DFT results

## TiNb$_5$ (Cmmm), (100) face, 9.2 Å film
r²SCAN+SOC results
density of states within about 0.2 eV of the Fermi level: 1.389 states/eV per atom

## GaP (gallium monophosphide)
DD-r²SCANH results
calculated widest gap near the Fermi level: 2.355 eV
calculated gap between filled and empty levels: 2.355 eV
lab value: band gap 2.27 eV (zincblende, 300 K, indirect)

## CdSn3Te4 (P4/mmm), (110) surface, 9.3 Å film
TASK results
ionization energy: 3.82 eV

## Cd$_4$ZnS$_3$Se$_2$ (Cm)
PBEsol results
transverse speed of sound in a polycrystal: 1.911 km/s
elastic Debye temperature: 219.8 K

## Y$_7$Co$_2$Te$_2$ (Imm2), P dopant on a Te site (P$_{\mathrm{Te}}$) (8-fold site), 1 in 6
SevenNet-l3i5 (machine-learned potential) results
substitution energy: -0.12 eV

## BaMg$_2$N$_2$O$_8$ (P$\bar{3}$)
MACE-MPA-0+D3(BJ) (machine-learned potential) results
formation energy: -1.49 eV/atom

## Sc5Ru4Au (P4/mmm), (110) surface, 4.5 Å film
PBEsol results
surface energy: 1.82 J/m2

## ilmenite-type calcium metastannate, (10$\bar{1}$1) face, 9.1 Å film
PBEsol results
ionization energy: 5.09 eV
lab value: CaSnO3 (Pnma): ionisation energy 8.207 eV (film, 17 nm, in situ UPS)

## Nb4MoGe3 (I4/mcm), (101) surface, 4.5 Å film
HSE06 results
remark: doubtful: it includes the strain energy of another functional's geometry
surface energy: 1.93 J/m2

## Nb$_2$BAs (P6$_3$/mmc)
v2-sregTM results
density of states within about 0.2 eV of the Fermi level: 0.302 states/eV per atom

## BaCaZnNSb (P21/m)
r2SCAN results
mean electron effective mass: 0.79 m_e

## Hf$_6$Sb$_2$As, film with its surfaces parallel to the (10$\bar{1}$0) planes, about 13 Å thick (on the ordered crystal's own axes), with Ti for the outermost Hf
HSE06 results
net magnetic moment: 0.08 μB/atom

## MgLa$_2$SnO$_6$ (R$\bar{3}$), Hf dopant on a La site (Hf$_{\mathrm{La}}$), 1 in 6
r2SCAN results
lattice constant a: 5.690 Å
lattice constant c: 14.04 Å
mean distance from the doped site to its 3 nearest neighbours: 1.993 Å
change in volume per atom: 1.827 %

## ScNiP (Pnma), (001) face, 3.5 Å film
PBEsol results
surface energy: 1.95 J/m2

## CoNi$_2$Zn (I4/mmm), (100) face, 5.3 Å film
LDA results
remark: doubtful: it includes the strain energy of another functional's geometry
surface energy: 2.88 J/m2

## Pd$_3$Cu, film with its surfaces parallel to the (0001) planes, about 9 Å thick
HSE06 results
calculated band gap: 0.00 eV